First-principles data

Ta-Mo compound Ta₇Mo [I4/mmm]; EAM (force field) (remark: without LO-TO splitting); top zone-centre optical mode: 187 1/cm
C11b molybdenum digermanide, uniaxial [100] strain of -1.5%; DFT (PBEsol); volume: 14.7 A^3/atom [expt.: unstrained MoGe2 (Pnma): volume = 15.65 Å³/atom (diffraction)]